Zr3Ge3N8 (R3), neutral N monovacancy (next to 3 Ge), 28-atom supercell, referenced to the pure elements / GGA-PBE / ΔEf: 1.82 eV
(110)-oriented magnesium silver antimonide surface (F-43m), film thickness 6.9 Å / PBE+D3(BJ) / N(E) within ~0.2 eV of EF: 0.227 states/eV per atom
Si3CGe2 (I-4m2), neutral Si monovacancy (next to 2 Ge and 2 Si), 30-atom supercell, referenced to the pure elements / GGA-PBEsol / ΔEf: 0.89 eV
CsCl-type AlPd, Y at the Al position, 1/16 substitution / GGA-PBEsol / N(E) within ~0.4 eV of EF: 0.314 states/eV per atom
(0001)-oriented Ni3Sn-type lanthanum trialuminide surface, film thickness 9.2 Å / r²SCAN+D3(BJ) / vacuum work function: 3.24 eV
HfTi2Co3Ge2Si (Pm) / RPBE (remark: doubtful: it includes the strain energy of another functional's geometry) / energy of mixing ΔE_mix (reference states: Ti3Co3Ge2Si and Hf3Co3Ge2Si, both in space group P3): 0.571 meV atom⁻¹
MnP2SnS6 (C2) / rev-vdW-DF2 (remark: doubtful) / electron effective mass m*: 2.82 m_e
β-sodium disulfide, neutral S antisite on the Na site (site 2 of 2), 32-atom cell, Na-rich growth conditions / PBE+D3(BJ) (remark: doubtful: it includes the strain energy of another functional's geometry) / ΔEf: 4.77 eV
NaLaScNbO6 (C2/m) / GGA-PBEsol / a-axis length: 7.893 Å / b: 7.992 Å / lattice parameter c: 7.987 Å
L12 TiPt3 (Pm-3m) / PET-OMAD-S (machine-learned potential) / average volume per atom: 14.8 Å^3/atom; vs experiment: volume = 14.80 Å³/atom (diffraction)
Cd4Se3Te (Cm), Sb substituting for Cd (site 1 of 4), 6.25% Sb / PBE+D3(BJ) (remark: doubtful: the moment doesn't fit the electron count, so bands are partly filled on this k-mesh) / total spin magnetic moment of the cell: 0.778 Bohr magnetons / highest spin moment of any atom: 0.579 Bohr magnetons
Co3NiFe4 (Im-3m) / r²SCAN / N(E) within ~0.4 eV of EF: 0.658 states/eV per atom / spin polarisation of the electronic states near the Fermi level: -60.52 % / highest spin moment of any atom: 3.112 Bohr magnetons
(0001)-oriented beta-tin nitride surface (P6_3/m), film thickness 3.5 Å / GGA-PBE / mean nearest-neighbour (NN) spacing: 2.037 Å / film thickness (nucleus to nucleus): 3.038 Å / separation of the closest pair of atoms: 2.022 Å
B2 cesium chloride / GGA-PBEsol / mh* (harmonic average over directions): 1.247 m_e
(11-20)-oriented Ti2Pt2GeSi surface (R3m), film thickness 8.3 Å / r²SCANh (remark: doubtful: the step to a band edge, which was taken from another method's bands, may not hold here) / valence band maximum below the vacuum level: 4.47 eV
ScAlGa (Imma) / GGA-PBE (remark: doubtful: it includes the strain energy of another functional's geometry) / energy of mixing ΔE_mix (reference states: ScAl2 and ScGa2, both in space group Fd-3m): -20.90 meV atom⁻¹
MoWTe4, nanosheet / LDA / E_vac − E_CBM: 3.84 eV
Ga3AlAs4 (Pm) / GGA-PBEsol / mean nearest-neighbour (NN) distance of arsenic for a coordination number of 4: 2.455 Å
Ti12BCSi4 (P-62m) / PET-OMat-S (machine-learned potential) / VRH shear modulus G: 93.61 GPa / Young's modulus (Voigt–Reuss–Hill average): 231.9 GPa / single-crystal elastic constant C11: 274.6 GPa / single-crystal elastic constant C12: 82.01 GPa / single-crystal elastic constant C13: 99.75 GPa / single-crystal elastic constant C33: 222.3 GPa
BaLa2HfO6 (P2_1/c) / SevenNet-l3i5+D3(BJ) (machine-learned potential) / average volume per atom: 16.4 Å^3/atom
MoPt2, thin (001)-oriented layer, thickness ≈ 12 Å, Ag substituted for the outermost Pt / optB88-vdW / N(E) within ~0.2 eV of EF: 0.761 states/eV per atom
(100)-oriented Pb2SSe surface (P4/nmm), film thickness 4.3 Å / TPSS / valence band maximum below the vacuum level: 4.76 eV
wurtzite HgS (P63mc), (10-10) surface, 7.2 Å film / r²SCAN / valence band maximum below the vacuum level: 5.74 eV; vs experiment: HgS (phase not stated): ionisation energy = 5.9 eV (photoelectric threshold)
(11-20)-oriented CdZnS2 surface (P3m1), film thickness 4.0 Å / CHGNet 0.3.0+D3(BJ) (machine-learned potential) / surface energy per unit area: 0.42 J/m²